DFT results

Formula & Symmetry & Case & Theory & Remark & Result & observed \\
\hline
Pt2Al3 & P-3m1 & - & SevenNet-0 (machine-learned potential) & - & formation energy -0.99 eV per atom & formation enthalpy -475 kJ/mol (quoted from the de Boer and Pretorius compilations) \\
YbMn2Ge2 & I4/mmm & - & DFT-PBEsol & not the ground state; 4f moments left out & net magnetic moment 0.79 μB per atom & - \\
Ti2Pd3NiGe3 & Amm2 & +1.5% biaxial strain in the (001) plane & DFT-r2SCAN & - & volume 15.4 Å³ per atom & - \\
TaNb$_{3}$S$_{8}$ & Imm2 & - & r2SCAN+D3(BJ) & - & lattice constant a 3.326 Å; lattice constant b 23.95 Å; lattice constant c 5.770 Å; density 5.175 g/cm³; mean distance to the nearest neighbour 2.463 Å; shortest distance from S to its first shell of neighbours 2.445 Å & - \\
CoNiSi2 & Pmn21 & +1.8% shear strain between [010] and [001] & BEEF-vdW & - & density of states within about 0.4 eV of the Fermi level 0.420 states/eV per atom & - \\
Sc$_{3}$PtNi$_{2}$ & P4/mmm & - & DFT-r2SCAN & - & density of states within about 0.2 eV of the Fermi level 0.581 states/eV per atom & - \\
Ruddlesden-Popper strontium orthostannate & I4/mmm & at 3 GPa & DFT-HSE06 & - & mean electron effective mass 0.35 electron masses & - \\
M'-yttrium tantalate & - & +3.6% shear strain between [010] and [001] & DFT-HSE06 & - & theoretical band gap 5.76 eV & YTaO4 (P2/c): optical gap 5.1 eV (at an unstated temperature, from absorption and luminescence, on a powder) \\
C7H5P & Pc & +1% uniaxial strain along [010] & DFT-r2SCAN & doubtful: the cell may not be fully relaxed & hole mass (harmonic mean over directions) 3.034 m_e & - \\
Fe5Hg & Cmmm & - & DFT-PBEsol & - & theoretical band gap 0.00 eV & - \\
Zr$_{4}$S$_{5}$Se$_{2}$Te & P3m1 & at 8 GPa & GFN1-xTB (tight binding) & doubtful: it relaxed to a cell whose proportions differ from the given one's by over 8% & density of states within about 0.4 eV of the Fermi level 0.889 states/eV per atom & - \\
V$_{4}$C$_{3}$ & R$\bar{3}$m & - & DFT-HSE06 & - & density of states within about 0.2 eV of the Fermi level 0.328 states/eV per atom & - \\
AuGe4GaSb4 & P2 & at 3 GPa & DFT-HSE06 & - & volume 22.1 Å³ per atom & - \\
WMo$_{2}$CrC$_{4}$ & Amm2 & - & optB88-vdW & - & density of states within about 0.4 eV of the Fermi level 0.269 states/eV per atom & - \\
Ge$_{4}$Se$_{3}$Te & Pm & +0.8% uniaxial strain along [010] & rSCAN & - & theoretical band gap 0.78 eV & - \\
TeSe$_{3}$O & P1 & +4.5% uniaxial strain along [010], other dimensions held & DFT-PBEsol & doubtful & hole mass (harmonic mean over directions) 0.810 m_e & - \\